monoclinic InAlGa2O6 (space group Cm), Zn_{Ga} (4-fold site), site fraction 1/6; HSE06+D3(BJ); calculated width of the largest electronic gap close to E<sub>F</sub>: 2.903 eV; calculated HOMO-LUMO energy gap ΔE<sub>HL</sub>: 0.489 eV; net μ<sub>spin</sub> per cell: 1 μ_B; maximum spin magnetic moment on a single atom: 0.435 μ_B
tetragonal gamma-AlLiO<sub>2</sub>, N<sub>O</sub> center, doped with 6.25% nitrogen; PBE+D3; calculated width of the largest electronic gap close to E<sub>F</sub>: 2.711 eV; calculated HOMO-LUMO energy gap ΔE<sub>HL</sub>: 1.181 eV
pre-perovskite TiPbO<sub>3</sub>, Ge<sub>Pb</sub> center, 1 of 8 replaced; PBE0; calculated width of the largest electronic gap close to E<sub>F</sub>: 3.847 eV; calculated HOMO-LUMO energy gap ΔE<sub>HL</sub>: 3.847 eV
In2SeS (space group R3m), neutral S vacancy, 28-atom cell; PBE+D3(BJ); calculated width of the largest electronic gap close to E<sub>F</sub>: 0.638 eV; calculated HOMO-LUMO energy gap ΔE<sub>HL</sub>: 0.638 eV
monoclinic Zn<sub>3</sub>MgSSe<sub>3</sub> (space group Pm); mBJ; calculated width of the largest electronic gap close to E<sub>F</sub>: 3.195 eV; calculated HOMO-LUMO energy gap ΔE<sub>HL</sub>: 3.195 eV
InGa2P2As (space group P3m1); PBE+D3; calculated width of the largest electronic gap close to E<sub>F</sub>: 0.623 eV; calculated HOMO-LUMO energy gap ΔE<sub>HL</sub>: 0.623 eV
monoclinic Mo<sub>3</sub>WS<sub>5</sub>Se<sub>3</sub> (space group Cm), Se<sub>S</sub><sup>×</sup> center (site 4 of 5), supercell size: 24 atoms; rev-vdW-DF2; calculated width of the largest electronic gap close to E<sub>F</sub>: 0.700 eV; calculated HOMO-LUMO energy gap ΔE<sub>HL</sub>: 0.700 eV
trigonal Zn<sub>5</sub>MgS<sub>4</sub>Te<sub>2</sub> (space group P3m1), N<sub>S</sub> center (site 1 of 4), doped with 25% nitrogen; PBEsol (remark: doubtful: the moment doesn't fit the electron count, so bands are partly filled on this k-mesh); calculated width of the largest electronic gap close to E<sub>F</sub>: 0.215 eV; calculated HOMO-LUMO energy gap ΔE<sub>HL</sub>: 0.000 eV
LiAgCl2 (space group R3m); SCAN; calculated width of the largest electronic gap close to E<sub>F</sub>: 2.791 eV; calculated HOMO-LUMO energy gap ΔE<sub>HL</sub>: 2.791 eV
hexagonal WSSe (space group P-6m2); LDA; calculated width of the largest electronic gap close to E<sub>F</sub>: 0.831 eV; calculated HOMO-LUMO energy gap ΔE<sub>HL</sub>: 0.831 eV [measured: WSSe (P3m1): optical gap 1.9 eV (film, 1 layer, 0 K, photoluminescence)]
tetragonal Mg<sub>2</sub>CdO<sub>3</sub> (space group I-4m2), V<sub>O</sub><sup>×</sup> center (next to 4 Mg), supercell size: 30 atoms; PBE; calculated width of the largest electronic gap close to E<sub>F</sub>: 0.738 eV; calculated HOMO-LUMO energy gap ΔE<sub>HL</sub>: 0.346 eV
rhombohedral TiBi<sub>2</sub>PbO<sub>6</sub> (space group R3), V<sub>Bi</sub><sup>×</sup> center (site 1 of 2), supercell size: 30 atoms; PBEsol (remark: doubtful: the moment doesn't fit the electron count, so bands are partly filled on this k-mesh); calculated width of the largest electronic gap close to E<sub>F</sub>: 1.129 eV; calculated HOMO-LUMO energy gap ΔE<sub>HL</sub>: 0.000 eV